Computed values

hcp Pb (P6_3/mmc, no. 194), started as C2/m by hybrid DFT (HSE06) -> density of states within about 0.2 eV of the Fermi level 0.463 states/eV per atom, mean Fermi velocity 13.56 10⁵ m/s
Al6BP7 (R3m, no. 160) by DFT (r2SCAN) -> volume 19 Å³ per atom
LaPtAs (I4_1md, no. 109), +3% biaxial strain in the (110) plane by hybrid DFT (HSE06) -> lowest optical phonon at the zone centre (negative if imaginary) 37.44 cm⁻¹
HfSiCSn (R3m, no. 160) by PET-OMat-S (machine-learned potential) -> formation energy 0.5 eV per atom
Sc2InAl2N5 (C2/m) by PET-OMAD-S (machine-learned potential) -> bulk modulus 203 GPa
Mn2FeAl (F-43m, no. 216) by DFT (r2SCAN) -> density of states within about 0.2 eV of the Fermi level 1.127 states/eV per atom, mean Fermi velocity 2.514 10⁵ m/s, spin polarisation near the Fermi level -64.07 %, largest spin moment on one atom 3.514 μB
Hf3ZrTi2Au3Cu3 (Cmm2, no. 35), +1.2% uniaxial strain along [001] by hybrid DFT (HSE06) -> density of states within about 0.4 eV of the Fermi level 0.429 states/eV per atom, energy relative to the unstrained cell 0.942 meV/atom, uniaxial stress, positive in tension 1.392 GPa
Ca3Zn2Ga (P4/mmm, no. 123), -0.5% biaxial strain in the (100) plane by HISS -> calculated band gap 0.0 eV
SrMgGa4 (P6/mmm, no. 191) by DFT (r2SCAN) -> resistivity times mean free path, ρλ (along c) 16.39 10⁻¹⁶ Ω m²
Ta2WVS8 (Pmm2, no. 25) by rVV10 -> density of states within about 0.4 eV of the Fermi level 0.432 states/eV per atom, spin polarisation near the Fermi level -12.36 %, shear modulus (Hill average) 28.86 GPa, Young's modulus (Hill average) 73.42 GPa, largest spin moment on one atom 1.087 μB, Poisson's ratio (Hill average) 0.272
ScCuZn2 (Fm-3m, no. 225) by vdW-DF3-opt1 (remark: doubtful: it includes the strain energy of another functional's geometry) -> formation energy -0.3 eV per atom
AlB2N3 (Cm), -2% uniaxial strain along [100] by SCAN+rVV10 -> calculated band gap 3.2 eV
BaSrPdSi (R3m) by hybrid DFT (HSE06) -> formation energy -0.6 eV per atom
RbAcSe2 (P63/mmc) by EV93 -> mean electronic relative permittivity 4.438, long-wavelength refractive index (mean over directions) 2.107, birefringence (extraordinary less ordinary index) -0.211
TiAl (P6_3/mmc, no. 194) by MS2 -> density of states within about 0.2 eV of the Fermi level 1.040 states/eV per atom, mean Fermi velocity 3.184 10⁵ m/s
Ti3RuAl2N2 (P3m1, no. 156) by DFT (PBEsol) (remark: without LO-TO splitting) -> highest zone-center phonon 605 cm⁻¹
LuScIn2N4 (Cmmm, no. 65) by MACE-MPA-0 (machine-learned potential) -> bulk modulus 184 GPa
YV2Al4 (I4/mmm, no. 139) by mBEEF -> formation energy -0.4 eV per atom
Sb5AlN3P3 (P3m1, no. 156), on the lattice of In5AlN3P3 by DFT (r2SCAN) -> mean distance to the nearest neighbour 2.257 Å, mean distance from the Sb site to its first shell of neighbours 2.346 Å
Ca4AgZn (P4/mmm, no. 123) by hybrid DFT (HSE06) -> calculated band gap 0.0 eV
MoNi3Zn2 (P4/mmm, no. 123) by DFT (PBEsol) -> resistivity times mean free path, ρλ (in the basal plane) 9.196 10⁻¹⁶ Ω m², resistivity times mean free path, ρλ (along c) 11.13 10⁻¹⁶ Ω m², Poisson's ratio (Hill average) 0.305, longitudinal speed of sound in a polycrystal 5.784 km/s, transverse speed of sound in a polycrystal 3.062 km/s, elastic Debye temperature 446.4 K
AgAuIn4 (P4/mmm) by DFT (r2SCAN) -> volume 24 Å³ per atom
2H-SiC (P63mc), +0.75% biaxial strain in the (11-20) plane by DFT (r2SCAN) (remark: without LO-TO splitting) -> highest zone-center phonon 832 cm⁻¹; vs experiment: unstrained SiC (3C (zinc blende), F-43m): highest zone-centre phonon = 797.5 cm⁻¹ (292 K, FTIR reflectance)
Co2CuAl2 (Cm, no. 8) by hybrid DFT (HSE06) (remark: doubtful) -> volume 13 Å³ per atom
MgAg2SiS4 (P-42m) by DFT (r2SCAN) -> density 3.794 g/cm³, mean distance to the nearest neighbour 2.285 Å, lattice constant a 5.438 Å, lattice constant c 5.867 Å, mean distance from the Si site to its 4 nearest neighbours 2.142 Å
Nb6PtAu (Pm-3) by PET-OMAD-S (machine-learned potential) -> transverse speed of sound in a polycrystal 2.412 km/s, elastic Debye temperature 313.0 K
Ba4Pb2BiAsSb2 (Pm, no. 6) by DFT (r2SCAN) (remark: without LO-TO splitting) -> highest zone-center phonon 170 cm⁻¹
Cu2SnTe3 (Imm2), +1% biaxial strain in the (010) plane by DFT (PBEsol) -> lowest optical phonon at the zone centre (negative if imaginary) 46.33 cm⁻¹
MgBr2 (R-3m, no. 166) by optPBE-vdW -> formation energy -1.8 eV per atom; vs experiment: MgBr2 (hexagonal, P-3m1): formation enthalpy = -524.3 kJ/mol (298 K)
LiClF2 (C2/m, no. 12) by DFT (PBEsol) -> lowest optical phonon at the zone centre (negative if imaginary) 117.4 cm⁻¹, mean electronic relative permittivity 2.802, long-wavelength refractive index (mean over directions) 1.674
Sr2ScAlO6 (Fm-3m) by DFT-LDA -> density of states within about 0.2 eV of the Fermi level 0.792 states/eV per atom
Mg2Cd2Zn2Se5S (C2, no. 5) by DD-r2SCANH -> calculated smallest direct gap 2.958 eV